Simulation summary

Q: What does M06-2X give for Cd₅OSe₄ (space group I-4m2, no. 119)?
A: The calculated smallest direct gap is 3.701 eV.

Task: estimate the WC result for Mg3S2Se (space group R3m).
Answer: calculated smallest direct gap 2.674 eV

Q: What does DFT (PBEsol) give for c-boron nitride (+2.4% equibiaxial strain in (110))?
A: The calculated smallest direct gap is 8.086 eV.
In the lab, BN (hexagonal (layered), P63/mmc) shows a smallest direct gap of 6.42 eV (film, 300 K, photocurrent excitation spectroscopy).

Q: What does N12-SX give for 2H-SnS2 (space group P-3m1) (at 3 GPa)?
A: The calculated smallest direct gap is 2.945 eV.
In the lab, SnS2 (CdI2 type, P-3m1) at ambient pressure shows a smallest direct gap of 2.88 eV (single crystal, forbidden direct transitions, optical absorption).

Task: estimate the DD-PBE0 result for ordered Ga₀.₅Al₀.₅N (space group Pmn2₁, no. 31).
Answer: calculated smallest direct gap 4.668 eV

Q: What does DFT-LDA give for Mg₃Cd₃Se₂Te₄ (space group P3m1, no. 156) (+0.5% equibiaxial strain in (0001)) (remark: doubtful: the cell may not be fully relaxed)?
A: The calculated smallest direct gap is 0.827 eV.

Q: What does DFT (PBEsol) give for tin cadmium zinc telluride (SnCd₂Zn₃Te₆) (space group P3m1, no. 156)?
A: The calculated smallest direct gap is 1.042 eV.

Q: What does r2SCAN meta-GGA give for lithium yttrium lutetium arsenide (Li₆YLuAs₄) (space group C2/m, no. 12)?
A: The calculated smallest direct gap is 0.475 eV.

Q: What does MS2 give for sphalerite-type cadmium telluride (-0.8% axial strain in the [110] direction)?
A: The calculated smallest direct gap is 0.978 eV.
As measured, unstrained CdTe (zincblende, F-43m) has a band gap of 1.56 eV (300 K).

Q: What does TASK give for strontium zirconate (space group R3c, no. 161)?
A: The calculated smallest direct gap is 5.117 eV.

Task: estimate the RS-DDH result for Cd₃S₂Te (space group I-4m2, no. 119).
Answer: calculated smallest direct gap 1.316 eV

Task: estimate the DD-RSH-CAM result for ordered Rb₀.₅K₀.₅LiSe (space group P4mm, no. 99) (+1.5% equibiaxial strain in (110)).
Answer: calculated smallest direct gap 4.288 eV